Simulation summary

* orthorhombic barium titanate, +2% biaxial strain in the (100) plane, other dimensions held: PET-OMAD-S (machine-learned potential) energy relative to the unstrained structure 6.361 meV/atom, average in-plane stress (tensile positive) 3.745 GPa
* octalithium plumbate (Li8PbO6) (space group R-3), +1.6% uniaxial strain along [0001]: PBE CBM effective mass 0.67 m_e
* NaLiTa2O6 (space group Pmm2): LDA CBM effective mass 0.45 m_e
* Sc2InGaO6 (space group P-6m2): SevenNet-l3i5 (machine-learned potential) Hill-averaged shear modulus GH 60.66 GPa, Young's modulus E in the Hill approximation 162.1 GPa, elastic tensor component C11 252.3 GPa, elastic tensor component C12 157.2 GPa, elastic tensor component C13 114.6 GPa, elastic tensor component C33 219.0 GPa
* LuScFe4O8 (space group C2/m): PBEsol (remark: not the ground state) lattice parameter a 16.62 Å, unit-cell parameter b 3.380 Å, c 5.844 Å, ρ_calc 5.820 g/cm³, mean nearest-neighbor separation 1.985 Å, interaxial angle β in the conventional cell 96.80 degrees
* GaAl3N4 (space group P3m1): PBEsol theoretical minimum direct energy gap 3.299 eV [expt.: Al0.75Ga0.25N (alloy, wurtzite, P63mc): band gap 5.25 eV (film, 300 K, deep-UV photoluminescence)]
* CdZn4SeTe4 (space group R-3m): r2SCAN enthalpy of formation -0.3 eV/atom
* HfTaSe4 (space group P2/m): PBE+D3(BJ) lattice parameter a 6.092 Å, unit-cell parameter b 3.563 Å, c 6.195 Å, ρ_calc 8.340 g/cm³, mean nearest-neighbor separation 2.613 Å, interaxial angle β in the conventional cell 90.11 degrees